Calculated properties

alpha-nitrogen [Pa-3] by DD-PBE0 -> calculated lowest direct bandgap 14.79 eV [lab value: N2 (Pa-3): optical gap = 8.5 eV (film, 6 K, VUV absorption)]
CdBiAsO5 [P-1] by LDA -> calculated lowest direct bandgap 3.304 eV